Calculated properties

We ran r2SCAN on Sn2CGe (Cm) and found that its formation energy is 0.62 eV per atom.
We ran PBEsol on GeSiO4 (P21) (+3% biaxial strain in the (001) plane) and found that its direction-averaged hole mass mh (harmonic mean) is 2.519 m0.
We ran PBE on RuIrSi4 (R-3m) (remark: doubtful: it includes the strain energy of another functional's geometry) and found that its formation energy is -0.37 eV per atom.
We ran PET-MAD-S 1.6 (machine-learned potential) on ScGaAl2N4 (P-42m) (-0.8% biaxial strain in the (001) plane) and found that its strain energy per atom is 1.078 meV/atom and its ⟨σ∥⟩ (tension positive) is -1.880 GPa.
We ran r2SCAN on Ag (silver) and found that its cell volume per atom is 17.3 A^3/atom. Experiment gives Ag (Fm-3m) a volume of 17.05 Å³/atom (293 K, diffraction).
We ran revPBE on B27 titanium monosilicide and found that its density of states within about 0.2 eV of the Fermi energy is 0.309 states/eV per atom.
We ran GFN1-xTB (tight binding) on Bi4Se3Te3 (Pm) (+0.5% biaxial strain in the (001) plane) and found that its strain energy per atom is 0.365 meV/atom and its ⟨σ∥⟩ (tension positive) is 0.436 GPa.
We ran SCAN on MgZn3O4 (Pmm2) (-1.5% biaxial strain in the (001) plane) and found that its cell volume per atom is 11.7 A^3/atom.
When 4H-silicon is calculated with LAK, the cell volume per atom is 20.4 A^3/atom. In experiments on Si (Fd-3m), the volume is 20.02 Å³/atom (diffraction).
We ran LDA on In4SbN3 (P-43m) and found that its calculated bandgap energy is 0.00 eV.
When Co2PGe (P-6m2) is calculated with r2SCAN, the density of states within about 0.2 eV of the Fermi energy is 0.542 states/eV per atom and the average Fermi velocity is 5.464 10⁵ m/s.
We ran PBE on Mg10GaAs (Amm2) (remark: doubtful) and found that its density of states within about 0.4 eV of the Fermi energy is 0.361 states/eV per atom.